- Hg3ZnS2Te2 (space group Pmm2): Stillinger-Weber (force field) V/N 28 Å³ per atom
- LuInS2 (space group P63/mmc): MACE-MPA-0 (machine-learned potential) V/N 25 Å³ per atom
- Ir2Ag (space group I4/mmm): DFT-PBEsol basal-plane ρ$_e$-ph at 300 K 10.84 uOhm cm, phonon resistivity ρ$_{ph}$ parallel to c at T = 300 K 13.72 uOhm cm, electron-phonon interaction constant lambda 0.264, electron mean free path at 300 K 9.740 nm
- monoclinic NiCu$_2$Ag$_2$ (space group Cm, monoclinic): hybrid DFT (HSE06) density of electronic states g(E) within roughly 0.4 eV on either side of the Fermi level 0.304 states/eV per atom, highest Γ-point phonon frequency of the simulation cell 200.1 cm-1, ΔH$_{mix}$ relative to NiCu$_4$ (I4/m) and NiAg$_4$ (I4/m) 61.20 meV per atom
- orthorhombic TaWCo$_4$ (space group Cmmm, orthorhombic), on the lattice of TaWMo4: vdW-DF2 calculated band gap 0.0 eV
- rutile VO$_2$ (space group P4$_2$/mnm, tetragonal), +1% uniaxial strain along [110]: hybrid DFT (HSE06) largest atomic spin magnetic moment 0.890 Bohr magnetons, strain energy 1.448 meV per atom, uniaxial stress (tension positive) 4.716 GPa
- rhombohedral CdSe (space group R3m, rhombohedral), -2% uniaxial strain along [1-100]: DFT (r2SCAN) strain energy 1.503 meV per atom, uniaxial stress (tension positive) -0.816 GPa
- V2TiSiC4 (space group P3m1): DFT-PBEsol bulk modulus B$_0$ 203 GPa
- monoclinic ZrTaAlC (space group Cm, monoclinic): WC (remark: doubtful: it includes the strain energy of another functional's geometry) E$_{form}$ -0.7 eV/atom
- cubic TaZrWMo (space group F$\bar{4}$3m, cubic): DFT (r2SCAN) density ρ 13.01 g/cc, mean nearest-neighbour distance 2.839 angstrom, lattice parameter a 6.556 angstrom, average distance from the Zr site to its 8 nearest neighbors 2.839 angstrom
- gahnite (ZnAl$_2$O$_4$), -1% biaxial strain in the (110) plane: DFT-PBEsol calculated band gap 4.0 eV
- rhombohedral Al$_2$PSb (space group R3m, rhombohedral), at 4 GPa: DFT (r2SCAN) lowest optical phonon frequency at Γ (imaginary shown as negative) 41.99 cm-1, direction-averaged lattice contribution to the thermal conductivity at 300 K 25.02 W m⁻¹ K⁻¹, lattice thermal conductivity perpendicular to the c axis at 300 K 30.64 W m⁻¹ K⁻¹, average κ$_L$ at 300 K (isotopically pure) 25.26 W m⁻¹ K⁻¹
- rhombohedral InAl$_4$PAs$_4$ (space group R3m, rhombohedral), +1% biaxial strain in the (0001) plane: PET-OMat-S+D3(BJ) (machine-learned potential) V/N 24 Å³ per atom
- orthorhombic LaTaO$_4$: rev-vdW-DF2 V/N 14 Å³ per atom; vs measured: volume 13.72 Å³/atom (diffraction)
- tetragonal MgHgSe$_2$ (space group I$\bar{4}$2d, tetragonal): DFT (r2SCAN) E$_{form}$ -0.8 eV/atom
- tetragonal Li$_5$PS (space group P4/mmm, tetragonal), +0.8% uniaxial strain along [001]: DFT-PBEsol V/N 14 Å³ per atom
- orthorhombic Ru$_2$Cu$_2$Zn$_3$Cd (space group Fmmm, orthorhombic), -1% biaxial strain in the (001) plane: SevenNet-0 (machine-learned potential) (remark: doubtful: it relaxed to a cell whose proportions differ from the given one's by over 8%) lowest optical phonon frequency at Γ (imaginary shown as negative) 29.76 cm-1
- tetragonal Y$_2$ScInN$_4$ (space group P4/mmm, tetragonal), +3% biaxial strain in the (001) plane: DFT (r2SCAN) lowest optical phonon frequency at Γ (imaginary shown as negative) -227.1 cm-1
- rhombohedral Sn$_2$AlTaO$_6$ (space group R$\bar{3}$, rhombohedral): DFT-PBEsol (remark: without LO-TO splitting) top zone-centre optical mode 818 cm-1
- monoclinic Rb$_2$PdAsP (space group P2$_1$/m, monoclinic), -2.4% biaxial strain in the (001) plane: DFT (r2SCAN) maximum distance from P to its first-shell neighbors 2.404 angstrom, out-of-plane strain normal to (001) 2.816 %
- hexagonal Al$_3$Y$_2$GaN$_6$ (space group P$\bar{6}$m2, hexagonal): MACE-MPA-0 (machine-learned potential) (remark: without LO-TO splitting) top zone-centre optical mode 698 cm-1
- cubic LaZr$_3$N$_4$ (space group Pm$\bar{3}$m, cubic): DFT (r2SCAN) density of electronic states g(E) within roughly 0.2 eV on either side of the Fermi level 0.325 states/eV per atom, shear modulus (VRH average) 132.3 GPa, polycrystalline Young's modulus (Hill) 329.8 GPa, elastic stiffness constant C$_{11}$ 429.6 GPa, elastic stiffness constant C$_{12}$ 109.8 GPa, elastic stiffness constant C$_{44}$ 116.6 GPa
- rhombohedral BaCrF$_6$ (space group R$\bar{3}$m, rhombohedral), -1% biaxial strain in the (0001) plane: r²SCAN+SOC largest atomic spin magnetic moment 2.000 Bohr magnetons, largest magnitude of the atomic orbital moment μ$_L$ 0.153 Bohr magnetons
- orthorhombic BaAgSnSb (space group Cmcm, orthorhombic): MACE-MPA-0 (machine-learned potential) E$_{form}$ -0.5 eV/atom
- rhombohedral MgHgO$_2$ (space group R$\bar{3}$m, rhombohedral), at 8 GPa: GW (G0W0@PBE) calculated band gap 2.7 eV
- orthorhombic CsAuZnTe$_2$ (space group Cmme, orthorhombic): r²SCAN+D3(BJ) calculated direct band gap 2.297 eV
- Ge3C (space group P3m1): GFN1-xTB (tight binding) V/N 19 Å³ per atom
- 2H-NbS$_2$, +2.4% biaxial strain in the (0001) plane: r²SCAN+D3(BJ) out-of-plane strain normal to (0001) -1.211 %
- rhombohedral Ga$_5$N$_2$As$_2$Sb (space group R3m, rhombohedral), +2% biaxial strain in the (0001) plane: BEEF-vdW (remark: doubtful: differences from other cells or methods may come from unequal k-meshes, smearings or other settings) lowest optical phonon frequency at Γ (imaginary shown as negative) 39.31 cm-1
- BaMgGa3 (space group I-4m2): DFT (r2SCAN) resistivity ρ at 300 K 34 uOhm cm
- triclinic Sc$_2$SnSi$_3$O$_{11}$ (space group P1, triclinic): rVV10 (remark: without LO-TO splitting) top zone-centre optical mode 1018 cm-1
- Cs2SeN2 (space group R-3m): BEEF-vdW V/N 34 Å³ per atom